Simulation summary

Formula	Space group	Case	Functional	Remark	Result	experimental value
HfV2O6	Pbcn	temperature: 300	HSE	without scattering by spins	lattice thermal conductivity (LTC) along the highest-LTC direction, HSE06-BTE, 300 K 3.58 W m-1 K-1; isotopically pure mean κ_L at 300 K (HSE06, BTE) 3.16 W m-1 K-1; lattice contribution to the a-axis thermal conductivity at 300 K (HSE06 + BTE) 2.84 W m-1 K-1; lattice contribution to the thermal conductivity along b at 300 K (Boltzmann transport, HSE06 hybrid functional) 2.99 W m-1 K-1; component of the lattice thermal conductivity tensor along c at 300 K (DFT-HSE06, BTE) 3.58 W m-1 K-1	-
HgK₂O₂	I4/mmm	-	HSE	-	lattice thermal conductivity (LTC) along the highest-LTC direction, HSE06-BTE, 300 K 3.17 W m-1 K-1	-
K2NiF4-type O₄Sr₂Ti	-	temperature: 300	HSE	-	lattice thermal conductivity (LTC) along the highest-LTC direction, HSE06-BTE, 300 K 6.25 W m-1 K-1; isotopically pure mean κ_L at 300 K (HSE06, BTE) 5.74 W m-1 K-1; Γ_4ph/Γ_total of heat-carrying modes (300 K, BTE, HSE06) 11.6 %; thermal-conductivity-weighted median phonon mean free path at 300 K from HSE06 BTE calculations 8.0 nm; lattice contribution to the a-axis thermal conductivity at 300 K (HSE06 + BTE) 6.25 W m-1 K-1; lattice contribution to the thermal conductivity along b at 300 K (Boltzmann transport, HSE06 hybrid functional) 6.25 W m-1 K-1	O4Sr2Ti (I4/mmm): thermal conductivity 2.9 W/(m K) (film, 200 nm, along c, 295 K, time-domain thermoreflectance)
Au₂O₄Sr	I4₁/a	temperature: 300	HSE	-	lattice thermal conductivity (LTC) along the highest-LTC direction, HSE06-BTE, 300 K 15.79 W m-1 K-1; isotopically pure mean κ_L at 300 K (HSE06, BTE) 13.35 W m-1 K-1; Γ_4ph/Γ_total of heat-carrying modes (300 K, BTE, HSE06) 5.4 %; thermal-conductivity-weighted median phonon mean free path at 300 K from HSE06 BTE calculations 71.8 nm; lattice contribution to the a-axis thermal conductivity at 300 K (HSE06 + BTE) 12.10 W m-1 K-1; lattice contribution to the thermal conductivity along b at 300 K (Boltzmann transport, HSE06 hybrid functional) 12.10 W m-1 K-1	-
ordered In₀.₅Al₀.₅Se	I4/mcm	temperature: 300	HSE	without scattering by electrons	lattice thermal conductivity (LTC) along the highest-LTC direction, HSE06-BTE, 300 K 3.47 W m-1 K-1; isotopically pure mean κ_L at 300 K (HSE06, BTE) 1.50 W m-1 K-1; lattice contribution to the a-axis thermal conductivity at 300 K (HSE06 + BTE) 0.50 W m-1 K-1; lattice contribution to the thermal conductivity along b at 300 K (Boltzmann transport, HSE06 hybrid functional) 0.50 W m-1 K-1; component of the lattice thermal conductivity tensor along c at 300 K (DFT-HSE06, BTE) 3.47 W m-1 K-1	-
PrTe₂Tl	R3̄m	-	HSE	-	lattice thermal conductivity (LTC) along the highest-LTC direction, HSE06-BTE, 300 K 0.93 W m-1 K-1	-
AlGeO₅Y	Pbam	temperature: 300	HSE	-	lattice thermal conductivity (LTC) along the highest-LTC direction, HSE06-BTE, 300 K 11.40 W m-1 K-1; isotopically pure mean κ_L at 300 K (HSE06, BTE) 10.19 W m-1 K-1; Γ_4ph/Γ_total of heat-carrying modes (300 K, BTE, HSE06) 2.7 %; thermal-conductivity-weighted median phonon mean free path at 300 K from HSE06 BTE calculations 59.9 nm; lattice contribution to the a-axis thermal conductivity at 300 K (HSE06 + BTE) 8.38 W m-1 K-1; lattice contribution to the thermal conductivity along b at 300 K (Boltzmann transport, HSE06 hybrid functional) 10.50 W m-1 K-1	-
CuNbO₃	C2/m	-	HSE	-	lattice thermal conductivity (LTC) along the highest-LTC direction, HSE06-BTE, 300 K 4.27 W m-1 K-1	-